Calculated properties

Crystal	Symmetry	Case	Functional	Remark	Result	observed
ordered Al0.5In0.5Sc	P4/mmm, No. 123	-	LDA	-	density of states within about 0.2 eV of the Fermi energy 0.932 states/eV per atom; average Fermi velocity 2.876 10⁵ m/s	-
Hf4AlP	I422, No. 97	-	PBEsol	-	formation energy per atom -0.7 eV/atom	-
rock-salt PbSe	-	shear strain of +1.8% between the [001] and [110] directions	optB88-vdW	-	frequency of the lowest Γ-point optical mode (negative values denote imaginary frequencies) 39.78 1/cm	-
AuC4N3	Ima2	-	r²SCAN+D4	doubtful: it includes the strain energy of another functional's geometry	formation energy per atom 0.5 eV/atom	-
Hf2ZrMoSe8	C2/m, No. 12	-	r²SCAN+rVV10	not the ground state	formation energy per atom -1.2 eV/atom	-
CaAg2Te2	P-3m1, No. 164	-	r2SCAN	-	electron band mass 0.15 m₀	-
TaCuGe	P4/nmm, No. 129	-	PBEsol	-	ρλ perpendicular to the c-axis 31.47 10⁻¹⁶ Ω m²; ρ0λ along c 31.39 10⁻¹⁶ Ω m²; polycrystalline Poisson's ratio ν (Hill average) 0.325; isotropic aggregate VP 4.914 km s⁻¹; S-wave velocity of the polycrystalline material 2.504 km s⁻¹; Debye temperature (elastic) 343.6 K	-
Ba2OsH6	Fm-3m, No. 225	-	PBEsol	-	volume per atom 14 Å³/atom	-
In2Ga4PAs5	Pmm2, No. 25	uniaxial [001] strain of -3.6%	GFN1-xTB (tight binding)	-	strain energy per atom 4.673 meV atom⁻¹; uniaxial stress σ (positive in tension) -1.656 GPa	-
Zn2Sn2GeO8	C2	-	PBEsol	-	ε∞ (isotropic average) 4.355; long-wavelength index of refraction (isotropic average) 2.087	-
BaMgHg2Al2	P-3m1, No. 164	-	PBEsol	-	density of states within about 0.2 eV of the Fermi energy 0.433 states/eV per atom	-
CsLiMnTe2	I-4m2, No. 119	+1.6% biaxial (001) strain at constant perpendicular cell length	PBEsol	not the ground state	frequency of the lowest Γ-point optical mode (negative values denote imaginary frequencies) 47.49 1/cm	-
Ga2Al3P5	Cm	on the lattice of Ga2Al3As5	r2SCAN	without LO-TO splitting	highest-frequency Γ mode without LO–TO splitting 394 1/cm	-
Fe4Al3	I4/mmm, No. 139	uniaxial [001] strain of +4.5%	r2SCAN	without LO-TO splitting	highest-frequency Γ mode without LO–TO splitting 337 1/cm	-
NiAs-type PtSn	P63/mmc, No. 194	(11-20)-plane biaxial strain: +0.8%	PBEsol	-	volume per atom 20 Å³/atom	unstrained PtSn (P63/mmc): volume 19.78 Å³/atom (diffraction)
AlPO2S2	P1, No. 1	-	HSE06	-	calculated smallest valence-to-conduction band gap at the same k-point 4.975 eV	-
Co2CrSe4	P-42m, No. 111	-	HSE06	doubtful	calculated energy band gap 0.5 eV	-
Ba2CaRuS6	I4/m, No. 87	-	r2SCAN	-	frequency of the lowest Γ-point optical mode (negative values denote imaginary frequencies) -123.2 1/cm	-
MgGeN2	R-3m, No. 166	uniaxial [11-20] strain of -0.5%	PBEsol+D3	-	volume per atom 9 Å³/atom	-
MgLaAuP2	P3m1, No. 156	-	PBEsol+D3	-	calculated energy band gap 0.3 eV	-
ordered Ti2Mo0.5W0.5Al3	C2/m, No. 12	-	PET-OMat-S (machine-learned potential)	-	volume per atom 16 Å³/atom	-
Rb2CdF2I2	I4/mmm, No. 139	(001)-plane biaxial strain: -0.5%	HSE06	-	calculated smallest valence-to-conduction band gap at the same k-point 3.696 eV	-
Zn6Ta3VO16	Cm, No. 8	-	PBEsol	doubtful	electron band mass 6.63 m₀	-
Sc3Co6CdIn2	C2/m, No. 12	-	OFR2	doubtful: it includes the strain energy of another functional's geometry	formation energy per atom -0.1 eV/atom	-